| Formula | Symmetry | Functional | Result | measured |
|---|---|---|---|---|
| lead hafnate | R3m, rhombohedral | MS-B86bl | calculated band gap 3.20 eV | PbHfO3 (perovskite, Pbam): band gap 3.4 eV (optical measurement) |
| HfSn3S3Se5 | P3m1 | r²SCAN+rVV10 | lowest optical phonon at the zone centre (negative if imaginary) 14.76 cm⁻¹ | - |